Simulation summary

## L12 TiPt3 (Pm-3m)
PBEsol results
unit cell dimension a: 3.898 Å
volumetric mass density: 17.75 g/cm3
mean nearest-neighbour (NN) spacing: 2.756 Å
shortest interatomic distance: 2.756 Å
lab value: a = 3.89 Å (L1_2)

## MnP-type ZrTe
PBE results
unit cell dimension a: 7.414 Å
lattice parameter b: 3.802 Å
c-axis length: 7.038 Å
volumetric mass density: 7.326 g/cm3
mean nearest-neighbour (NN) spacing: 2.893 Å
shortest interatomic distance: 2.893 Å
lab value: a = 7.391, b = 3.772, c = 6.943 Å (293 K, diffraction, on the paper's own axes)

## In2Ga2P3As (R3m)
PBEsol results
unit cell dimension a: 4.035 Å
c-axis length: 39.77 Å

## InGaO3 (Cm), Si substituting for In (6-fold site), 1 in 6
PBEsol results
unit cell dimension a: 12.63 Å
lattice parameter b: 3.182 Å
c-axis length: 6.097 Å
doped-site bond distance d_avg, averaged over the 6 nearest neighbours: 1.830 Å
change in cell volume per atom: -1.850 %

## PtPdGeSi (P21/m), gallium-on-germanium substitution, 1 in 8
PBEsol results
unit cell dimension a: 5.609 Å
lattice parameter b: 3.593 Å
c-axis length: 6.096 Å
doped-site bond distance d_avg, averaged over the 8 nearest neighbours: 2.659 Å
change in cell volume per atom: -0.291 %

## LaSi2NbO8 (I-4m2)
PBEsol results
unit cell dimension a: 6.880 Å
c-axis length: 5.979 Å

## SnMgTiTe4 (tin magnesium titanium telluride), gold-on-tin substitution in a sheet, 1 in 4
PBE results
unit cell dimension a: 4.048 Å
thickness between the outermost atoms: 11.45 Å
doped-site bond distance d_avg, averaged over the 3 nearest neighbours: 2.832 Å
relative change in area per atom: -3.666 %

## Fe3CoB2 (Fmm2)
PBE results
unit cell dimension a: 4.211 Å
lattice parameter b: 7.085 Å
c-axis length: 7.147 Å

## SnGe5 (P3m1)
PBE results
unit cell dimension a: 4.185 Å
c-axis length: 10.27 Å
volumetric mass density: 5.138 g/cm3
mean nearest-neighbour (NN) spacing: 2.525 Å
shortest distance between non-H atoms: 2.492 Å

## ordered Zr0.5Ti0.5SeTe (Pm), phosphorus-on-selenium substitution (next to 2 Ti and 1 Zr), 1 in 8
PBE+D3(BJ) results
unit cell dimension a: 6.212 Å
lattice parameter b: 3.680 Å
c-axis length: 6.372 Å
doped-site bond distance d_avg, averaged over the 3 nearest neighbours: 2.447 Å
change in cell volume per atom: -1.033 %

## InGa3TeSe3 (P3m1), under -2.4% of biaxial strain in the (0001) plane (on the ordered crystal's own axes)
PBE+D3(BJ) results
unit cell dimension a: 3.823 Å
c-axis length: 16.50 Å

## CsKNO8Br (F222)
PBE results
unit cell dimension a: 7.920 Å
lattice parameter b: 7.920 Å
c-axis length: 14.21 Å
volumetric mass density: 2.936 g/cm3
mean nearest-neighbour (NN) spacing: 1.773 Å
avg. distance from Cs to its 12 NNs: 3.272 Å

## Ni2B (nickel boride) (I4/mcm), gallium-on-boron substitution, 25% Ga
r2SCAN results
unit cell dimension a: 5.087 Å
c-axis length: 4.358 Å
doped-site bond distance d_avg, averaged over the 10 nearest neighbours: 2.286 Å
change in cell volume per atom: 10.19 %

## FeSe (iron selenide), nanosheet
PBE results
unit cell dimension a: 3.677 Å
mean nearest-neighbour (NN) spacing: 2.304 Å
thickness between the outermost atoms: 2.777 Å
avg. distance from Se to its 4 NNs: 2.304 Å

## β-quartz BeF2
PBEsol results
unit cell dimension a: 4.891 Å
c-axis length: 5.355 Å
lab value: a = 4.9, c = 5.38 Å (diffraction)

## ordered Hf0.5Ti0.5N (P-3m1), carbon-on-nitrogen substitution, 12.5% C
r2SCAN results
unit cell dimension a: 3.101 Å
c-axis length: 5.339 Å
doped-site bond distance d_avg, averaged over the 6 nearest neighbours: 2.220 Å
change in cell volume per atom: 1.216 %